Task: estimate the MGGAC result for a sheet of TeSe2 in R-3m (3 layers).
Answer: calculated smallest direct gap 1.047 eV

Q: What does HSE06 give for the (001) surface of TlCO2H in Pnna (8.7 Å film)?
A: The calculated smallest direct gap is 4.221 eV.

Q: What does HSE06 give for the (010) surface of YNbN2O in Pmc21 (12.3 Å film)?
A: The calculated smallest direct gap is 3.263 eV.

Q: What does HSE06 give for Ca1 H4 Pt1 in No. 71?
A: The calculated smallest direct gap is 2.537 eV.

Q: What does r²SCAN give for a (001)-oriented surface of ordered Sc0.6Ga0.4N in No. 71 (t_film = 7.7 Å)?
A: The calculated smallest direct gap is 0.185 eV.

Q: What does HISS give for a sheet of AgInP2Se6 in P-31c (1 layer)?
A: The calculated smallest direct gap is 2.560 eV and the hole mass (harmonic mean over directions) is 0.570 m_e.

Task: estimate the HSE06 result for the (010) surface of Pb3S2Se in P21/m (6.3 Å film).
Answer: calculated smallest direct gap 1.461 eV

Q: What does HSE06 give for the (0001) surface of corundum-type In2O3 in R-3c (4.9 Å film)?
A: The calculated smallest direct gap is 2.560 eV.
Measurements on bulk In2O3 (cubic, Ia-3) find a band gap of 2.8 eV (direct).

Q: What does r²SCAN+D3(BJ)-ATM+SOC give for H2 Sr2 Te1 in No. 139?
A: The calculated smallest direct gap is 2.034 eV.

Q: What does GGA-PBEsol give for a (100)-oriented surface of ordered Mg0.5Zn0.5O in No. 51 (t_film = 6.4 Å)?
A: The calculated smallest direct gap is 2.292 eV.
Measurements on Mg0.5Zn0.5O (alloy, P63mc) find a band gap of 4.5 eV (film).

Task: estimate the rev-vdW-DF2 result for a free-standing 2D crystal of Bi2 S2 Te1 in No. 160 (number of layers: 1).
Answer: calculated smallest direct gap 1.093 eV

Task: estimate the HSE06+D3 result for a sheet of InSiS3 in P-31m (1 layer).
Answer: calculated smallest direct gap 3.063 eV